First-principles data

crystal, symmetry, theory, volume [Å³/atom], experiment
AgAl5Te2Se6, C2, r²SCAN+rVV10, 26, -
rhombohedral BaSnS₂, No. 148, HSE06, 33, BaSnS2 (P21/c): volume = 28.57 Å³/atom (diffraction)
Hf18Si19, Pmmn, r2SCAN, 17, -
orthorhombic ordered In₀.₇₅Ga₀.₂₅N, No. 31, r2SCAN, 14, -
Ta3WNi2N, P4mm, r2SCAN, 14, -
trigonal Ti₂Sn₂N, No. 164, r2SCAN, 18, -
AgMo2O7, P-1, r²SCAN+U, 15, -
chalcopyrite LiAlTe₂, -, r²SCAN+rVV10, 30, -
triclinic Cd₃Zn₄Al₄Se₁₂, No. 1, r2SCAN, 25, -
rhombohedral Ca₇Cd₄As₄Te₅, No. 166, r²SCAN+rVV10, 28, -
orthorhombic NbO(PO₄), No. 19, r²SCAN+rVV10, 14, "NbO(PO4) (P4/n): volume = 11.97 Å³/atom (298 K, diffraction)"
NaW2O5(AsO4), P212121, r2SCAN, 14, -
orthorhombic perovskite BiInO₃, No. 33, HSEsol, 14, volume = 13.99 Å³/atom (diffraction)
tetragonal Zr₅CN₄, No. 87, r2SCAN, 12, -
monoclinic MoFe₇As₁₆, No. 10, r2SCAN, 16, -
orthorhombic BiPd₂RhTe₂, No. 62, PBEsol, 21, -
cubic CaMgGe₃, No. 223, r2SCAN, 22, -
tetragonal SrRu₂Si₂, No. 139, r2SCAN, 18, -
tetragonal Ba₂TiO₄, No. 139, HSE06, 15, Ba2TiO4 (P21/c): volume = 17.61 Å³/atom (diffraction)
hexagonal RbGaH₃, No. 189, r2SCAN, 20, -
cubic Zn₇BeSe₈, No. 216, r²SCAN+rVV10, 22, -
cubic Li₃Bi₃Te₂O₁₂, No. 230, PBEsol, 12, -
cubic Ru₂HfGa, No. 225, r2SCAN, 15, -
monoclinic LiAs₃O₈, No. 14, r²SCAN+rVV10, 9, -